First-principles data

(110)-oriented rock-salt NbC surface, 12.6 Å thick film by GGA-PBEsol => work function 3.92 eV; vs experimental value: NbC (Fm-3m): work function = 3.8 eV
(100)-oriented PdNiSi₂ surface (space group Pmn2₁), 5.1 Å thick film by GGA-PBE (remark: doubtful: it includes the strain energy of another functional's geometry) => surface formation energy 1.61 J/m^2
TiSi (space group Cmmm), neutral H interstitial, 32-atom cell, Ti-rich by MACE-MPA-0 (machine-learned potential) => formation energy E_f 0.37 eV
(110)-oriented InLiO surface (space group P4/mmm), 4.3 Å thick film by GGA-PBEsol => DOS within ~0.2 eV of EF 0.226 states/eV per atom
Sc3Ga2N5 (space group C2/m), (100) surface, 3.5 Å film by SevenNet-0 (machine-learned potential) => surface formation energy 1.52 J/m^2
InGa2Al3N6 (space group Cm), neutral Al vacancy (site 3 of 3), 36-atom cell by rSCAN => M_tot per cell 3 Bohr magnetons, largest on-site spin moment 0.538 Bohr magnetons
LaYB₄C₄ (space group P4/m) by GGA-PBE => formation energy from the elements -0.48 eV per atom
CaBi2O4 (space group Imma), Sb substituting for Bi (4-fold site), 1 in 8 by vdW-DF => theoretical largest energy gap near the Fermi level 1.857 eV, theoretical energy gap between occupied and unoccupied states 1.857 eV
FeNi2 (space group I4/mmm), (110) surface, 7.1 Å film by AM05 => net magnetic moment μ 1.38 μB per atom
(112̄0)-oriented rhombohedral LiNbO₃ surface (space group R3c), 7.7 Å thick film by GGA-PBEsol => IP 7.21 eV
LaY₃Se₄ (space group Pm3̄m), Sr substituting for La, dopant: Sr, 25% by r²SCAN => a-axis lattice constant 5.862 Å, mean dopant-site bond length (CN = 6) 2.916 Å, change in average atomic volume 0.325 %
Pb2CGe (space group R3m), (11-20) surface, 8.2 Å film by GGA-PBEsol => work function 4.02 eV
AlIn₂Ga₉Se₃S₉ (space group P31m) by LDA (remark: doubtful: it includes the strain energy of another functional's geometry) => excess enthalpy over a mechanical mixture of P3m1 InGa₃SeS₃ and P3m1 AlGa₃SeS₃ -7.382 meV/atom
D023 HfAl₃ (space group I4/mmm), Ta substituting for Hf, dopant: Ta, 10% by GGA-PBEsol => a-axis lattice constant 3.965 Å, lattice constant c 17.02 Å, mean dopant-site bond length (CN = 12) 2.851 Å, change in average atomic volume -0.746 %
Cu₂Al₃, (010) film, thickness ≈ 9 Å, indexed as {331} in the underlying cubic cell by optB88-vdW => work function 4.05 eV
NiCu₂ (space group C2/m) by SevenNet-l3i5 (machine-learned potential) => formation energy from the elements 0.00 eV per atom
TiRuGe2O8 (space group Imm2) by LDA => net magnetic moment μ 0.13 μB per atom
Hf3ZrS5Se3 (space group Pm), sheet, 1 layer by r²SCAN+D3(BJ) => IP 6.23 eV
NaGaSe2 (space group I4/mcm), (101) surface, 7.4 Å film by GGA-PBE => theoretical minimum direct band gap 1.945 eV
Sn2GeSi (space group P3m1), neutral O interstitial, 32-atom cell, from the pure elements by GGA-PBEsol => formation energy E_f -2.33 eV
Sn₂SiC (space group R3m) by GGA-PBE (remark: doubtful: it includes the strain energy of another functional's geometry) => formation energy from the elements 0.58 eV per atom
(112̄0)-oriented Zn₃SSe₂ surface (space group P3m1), 6.0 Å thick film by GGA-PBEsol (remark: doubtful: it includes the strain energy of another functional's geometry) => surface formation energy 0.54 J/m^2
Cd3Br4Cl2 (space group P-1), sheet, 1 layer by rev-vdW-DF2 => IP 7.52 eV
Sr₃P₄ (space group Fdd2) by PET-MAD-S 1.6+D3(BJ) (machine-learned potential) => mean atomic volume 25.5 Å^3/atom; vs experimental value: volume = 25.90 Å³/atom (diffraction)